Calculated properties

formula	space group	system	theory	remark	result	observed
Ta₆CN₂	P312, No. 149	-	PET-OMAD-S (machine-learned potential)	-	elastic constant C44 155.4 GPa	-
D022 titanium trialuminide	I4/mmm, No. 139	-	LDA	-	atomic volume 15 Å³ per atom	-
Pb2TiSnO6	Pmm2	-	r²SCAN	-	atomic volume 13 Å³ per atom	-
BaSrHfZrO6	F-43m	-	LDA	-	theoretical smallest valence-to-conduction band gap at the same k-point 3.360 eV	-
Ti₂VS₂Se₄	P3m1, No. 156	uniaxial strain ∥ [1-100]: +1.5%	PBE+D3(BJ)	-	cell parameter a 3.427 Å; c-axis length 17.19 Å; crystallographic density Dx 5.044 g/cc; ⟨dNN⟩ 2.463 Å; shortest bond length from Ti to its first coordination sphere 2.397 Å; maximum distance from Ti to its first-shell neighbors 2.555 Å	-
ordered Zr₀.₂₅Ti₀.₇₅O₂	C222, No. 21	uniaxially strained by +2% along [001], zero transverse strain	GGA-PBE	doubtful	hole effective mass (harmonic mean over directions) 2.665 m_e	-
MoNi₂Sn	Fm-3m, No. 225	-	MACE-MPA-0 (machine-learned potential)	-	atomic volume 14 Å³ per atom	-
RbOH	Cmcm	-	revPBE	-	atomic volume 21 Å³ per atom	-
ordered W₀.₅Mo₀.₅GeSi	P4mm, No. 99	-	PET-MAD-S 1.6 (machine-learned potential)	-	lowest q = 0 optical phonon frequency ν_opt (minus sign if imaginary) 133.7 1/cm	-
BaFe₁₂B₆	R-3m, No. 166	-	GGA-PBE	-	max. atomic spin moment ms 2.130 μB	-
KPdNiF₅	Imma, No. 74	-	r²SCAN	-	net magnetic moment μ 0.0 Bohr magnetons per atom	-
YFe₃	R-3m, No. 166	(0001) in-plane biaxial strain of -2%	GGA-PBEsol	-	electronic density of states near the Fermi level (within about 0.4 eV) 1.049 states/eV per atom; near-EF spin polarization -12.11 %; max. atomic spin moment ms 1.834 μB; E_strain 8.015 meV atom⁻¹; ⟨σ∥⟩ (tension positive) -4.487 GPa	unstrained YFe3 (R-3m): ordered moment 1.77 μB (polycrystal, for Fe, 2 K, mean over Fe sites)
fluorite-type Al₂Cu	-	+3% (001) biaxial strain, out-of-plane dimension fixed	PET-OMat-S (machine-learned potential)	-	E_strain 17.15 meV atom⁻¹; ⟨σ∥⟩ (tension positive) 5.325 GPa	-
MoRu	R-3m, No. 166	-	GGA-PBEsol	-	crystallographic density Dx 11.40 g/cc; ⟨dNN⟩ 2.725 Å; cell parameter a 2.730 Å; c-axis length 13.34 Å; shortest Ru nearest-neighbor distance 2.725 Å	-
ordered Mg₀.₆Zn₀.₄S	Immm, No. 71	uniaxial strain ∥ [010]: -1%	GGA-PBE	-	hole effective mass (harmonic mean over directions) 0.710 m_e; E_strain 0.655 meV atom⁻¹; σ (uniaxial, tension positive) -1.232 GPa	-
GeHf₂O₆	C2, No. 5	-	GGA-PBE	-	atomic volume 21 Å³ per atom	-
bismuth orthoniobate	P-4m2, No. 115	-	PET-OMAD-S (machine-learned potential)	-	atomic volume 12 Å³ per atom	BiNbO4 (P-1): volume 13.55 Å³/atom (diffraction)
In₆AsSb₅	Pm, No. 6	-	GGA-PBEsol	-	atomic volume 34 Å³ per atom	-
VOBr	-	sheet, +4% uniaxial strain along a shortest lattice vector	GGA-PBE	-	electronic density of states near the Fermi level (within about 0.2 eV) 0.735 states/eV per atom; near-EF spin polarization 100 %; max. atomic spin moment ms 1.900 μB; E_strain 9.162 meV atom⁻¹; uniaxial stress (tension positive) 3.484 N/m	-
BiSbSe₃	-	two-dimensional crystal	GGA-PBE	-	electron affinity χ 5.1 eV	-
In₇CCl₁₂	R-3, No. 148	-	PET-MAD-S 1.6 (machine-learned potential)	-	lowest q = 0 optical phonon frequency ν_opt (minus sign if imaginary) -222.0 1/cm	-
Sn3Ge3Si4	Imm2	+0.75% uniaxial strain along [010]	GGA-PBE	-	cell parameter a 4.133 Å; unit cell dimension b 4.209 Å; c-axis length 29.66 Å; crystallographic density Dx 4.418 g/cc; ⟨dNN⟩ 2.511 Å; shortest bond length from Sn to its first coordination sphere 2.598 Å	-
ordered WGe₀.₅Si₁.₅	Amm2, No. 38	-	r2SCAN+rVV10	doubtful: the k-mesh, or the interpolation on it, may be too coarse	electronic density of states near the Fermi level (within about 0.2 eV) 0.092 states/eV per atom	-
In2Ga2NAs3	Pm	+1% biaxial strain in the (100) plane	GGA-PBEsol	-	E_strain 1.838 meV atom⁻¹; ⟨σ∥⟩ (tension positive) 1.388 GPa	-
Ga₂AlAsSb₂	Imm2, No. 44	(001) in-plane biaxial strain of -3%	r²SCAN	-	E_strain 16.36 meV atom⁻¹; ⟨σ∥⟩ (tension positive) -3.320 GPa	-
ordered W₀.₅Mo₀.₅Te₂	P2₁/m, No. 11	(001) in-plane biaxial strain of -2.4%	optB88-vdW	-	electronic density of states near the Fermi level (within about 0.4 eV) 0.271 states/eV per atom	-
Be₂Ta	Fd-3m, No. 227	P = 12 GPa	PET-OMAD-S (machine-learned potential)	-	lowest q = 0 optical phonon frequency ν_opt (minus sign if imaginary) 177.2 1/cm	-
Ta2Ag	P-3m1	on the lattice of Mo2Ag	LDA	-	theoretical band gap 0.0 eV	-
MnSbS₃	R-3, No. 148	-	rVV10	-	hole effective mass (harmonic mean over directions) 1.037 m_e; max. atomic spin moment ms 2.530 μB	-
Ag₂H₂OSe	Pm, No. 6	-	GGA-PBEsol	-	atomic volume 15 Å³ per atom	-
SnWS₃Se	P3m1, No. 156	-	r2SCAN+D3(BJ)	-	enthalpy of formation -0.5 eV/atom	-
ordered Sn₀.₁₂₅Si₀.₈₇₅C	P3m1, No. 156	-	r²SCAN	doubtful: it includes the strain energy of another functional's geometry	enthalpy of formation -0.1 eV/atom	-